Simulation summary

Ni₆Ir in P1̄ by DFT (r2SCAN) => largest atomic moment 0.89 μB, magnetisation 0.79 T, size of the spin polarisation at Fermi level 64 %, lead of parallel spins over the best other order 19 meV per magnetic atom
FeP3N6 in Ibam by r²SCAN+rVV10 => largest atomic moment 0.89 μB, magnetisation 0.12 T
Mn3Al2Si in C2/m by DFT (r2SCAN) => largest atomic moment 3.05 μB, magnetisation 0.00 T, size of the spin polarisation at Fermi level 0.00 %, lead of parallel spins over the best other order -44 meV per magnetic atom
Zr₂RuO₆ in P2₁/c by DFT (r2SCAN) => largest atomic moment 1.02 μB, magnetisation 0.00 T, size of the spin polarisation at Fermi level 0.00 %, lead of parallel spins over the best other order -34 meV per magnetic atom
SrNb in P3̄m1 by DFT (r2SCAN) => largest atomic moment 0.31 μB, magnetisation 0.00 T, size of the spin polarisation at Fermi level 4 %, lead of parallel spins over the best other order 38 meV per magnetic atom
YCo₃Ti₂N₄ in P2/m by DFT (r2SCAN) (remark: the magnetic order is undecided) => largest atomic moment 2.01 μB, magnetisation 0.61 T, size of the spin polarisation at Fermi level 55 %, lead of parallel spins over the best other order 0.0 meV per magnetic atom
CoThCl₆ in P2₁/c by r²SCAN+U+rVV10 (remark: the magnetic order is undecided) => largest atomic moment 2.68 μB, magnetisation 0.17 T, lead of parallel spins over the best other order 0.0 meV per magnetic atom
CoWO₃(SeO₄) in Cmc2₁ by r²SCAN+U+rVV10 => largest atomic moment 2.59 μB, magnetisation 0.00 T, lead of parallel spins over the best other order -8 meV per magnetic atom
Cr₇N in C2/m by DFT (r2SCAN) => largest atomic moment 2.60 μB, magnetisation 0.00 T, size of the spin polarisation at Fermi level 0.00 %
LiMn4FeW2O12 in P1 by r²SCAN+U => largest atomic moment 4.13 μB, magnetisation 0.52 T, lead of parallel spins over the best other order -72 meV per magnetic atom
Y₂CoTi₂N₅ in C2/m by DFT (r2SCAN) => largest atomic moment 1.83 μB, magnetisation 0.00 T, size of the spin polarisation at Fermi level 0.00 %, lead of parallel spins over the best other order -48 meV per magnetic atom
Mg₂Ru₂O₇ in I4₁22 by DFT (r2SCAN) => largest atomic moment 1.25 μB, magnetisation 0.00 T, lead of parallel spins over the best other order -166 meV per magnetic atom
Mn₂RhO₆ in P3̄1m by DFT (r2SCAN) (remark: the magnetic order is undecided) => largest atomic moment 2.35 μB, magnetisation 0.00 T, size of the spin polarisation at Fermi level 0.00 %, lead of parallel spins over the best other order -28.9 meV per magnetic atom
CrMnAsF in Pmmn by r²SCAN+rVV10 => largest atomic moment 4.14 μB, magnetisation 0.00 T, size of the spin polarisation at Fermi level 0.00 %, lead of parallel spins over the best other order -105 meV per magnetic atom
Sr₃Co₂O₅Br₂ in C2 by r²SCAN+U+rVV10 => largest atomic moment 2.73 μB, magnetisation 0.00 T, lead of parallel spins over the best other order -165 meV per magnetic atom
CuMoO₄-III by r²SCAN+U => largest atomic moment 0.72 μB, magnetisation 0.00 T, lead of parallel spins over the best other order -12 meV per magnetic atom
K₄AgCuGeF₁₂ in I4₁md by r²SCAN+U => largest atomic moment 0.81 μB, magnetisation 0.00 T, lead of parallel spins over the best other order -34 meV per magnetic atom
LaRuSiO₅ in C2/c by DFT (r2SCAN) => largest atomic moment 0.44 μB, magnetisation 0.00 T, lead of parallel spins over the best other order -65 meV per magnetic atom
β-MnO₂ in P4₂/mnm by DFT (r2SCAN) => largest atomic moment 2.39 μB, magnetisation 0.00 T, lead of parallel spins over the best other order -58.8 meV per magnetic atom [experiment: ordered moment = 2.34 μB (for Mn)]
FeBi₃ in Pnma by r²SCAN+rVV10 => largest atomic moment 2.50 μB, magnetisation 0.00 T, size of the spin polarisation at Fermi level 0.00 %, lead of parallel spins over the best other order -10 meV per magnetic atom
TiAlAs₂ in Pnnm by r²SCAN+rVV10 (remark: the magnetic order is undecided) => largest atomic moment 0.36 μB, magnetisation 0.01 T, size of the spin polarisation at Fermi level 9 %, lead of parallel spins over the best other order 0.0 meV per magnetic atom
LaFeSnO5 in P4/nmm by r²SCAN+U+rVV10 => largest atomic moment 3.71 μB, magnetisation 0.00 T, lead of parallel spins over the best other order -110 meV per magnetic atom
CrMn₂Pd in P4/mmm by DFT (r2SCAN) => largest atomic moment 3.81 μB, magnetisation 0.81 T, size of the spin polarisation at Fermi level 40 %, lead of parallel spins over the best other order -539 meV per magnetic atom
FeBe₃ in Pm3̄m by DFT (r2SCAN) => largest atomic moment 1.85 μB, magnetisation 0.59 T, size of the spin polarisation at Fermi level 57 %, lead of parallel spins over the best other order 184 meV per magnetic atom